Simulation summary

Pt5Sr (#191), -1.2% (10-10) biaxial strain | DFT-PBEsol | cell volume per atom: 18.1 Å^3/atom [expt.: unstrained Pt5Sr (P6/mmm): volume 18.35 Å³/atom (diffraction)]
GaGe (#36) | PET-OMAD-S (machine-learned potential) | cell volume per atom: 21.1 Å^3/atom
Zn3S2Se (#156), -1.5% (0001) biaxial strain | DFT-PBEsol | cell volume per atom: 19.9 Å^3/atom
Mo4SnS3Se7 (#156) | r2SCAN+rVV10 | cell volume per atom: 20.8 Å^3/atom
CuNiHfSi2 (#119) | SG4 | cell volume per atom: 13.5 Å^3/atom
Al2ZnSe4 (#121), +2% (110) biaxial strain | DFT-HSE06 | cell volume per atom: 25.0 Å^3/atom [expt.: unstrained Al2ZnSe4 (I-4): volume 23.58 Å³/atom (diffraction)]
AgKO2 (#15) | DFT-PBEsol | cell volume per atom: 19.5 Å^3/atom
Ta2AlTiC4 (#10) | PET-MAD-S 1.6 (machine-learned potential) | cell volume per atom: 10.5 Å^3/atom
InCrHf2 (#123) | DFT-r2SCAN | cell volume per atom: 19.0 Å^3/atom
Zn2BeO3 (#44) | DFT-r2SCAN | cell volume per atom: 10.0 Å^3/atom
Cu3Sc3SiSe8 (P-4), -1.2% biaxial strain in the (001) plane | r2SCAN+SOC | cell volume per atom: 24.5 Å^3/atom
ZnPdLa2As2O2 (#115), +2.4% (110) biaxial strain | DFT-r2SCAN | cell volume per atom: 19.3 Å^3/atom
Cu2Ta3ZrHf2 (#107) | r2SCAN+SOC | cell volume per atom: 18.1 Å^3/atom
AlB2N2P (I-4m2), +3% uniaxial strain along [001] | DFT-PBEsol | cell volume per atom: 9.4 Å^3/atom
InHCl (I4/mmm) | DFT-HSE06 (remark: doubtful: two programs disagree under PBEsol) | cell volume per atom: 30.7 Å^3/atom
PtRh2Ru (#119) | DFT (LDA) | cell volume per atom: 13.6 Å^3/atom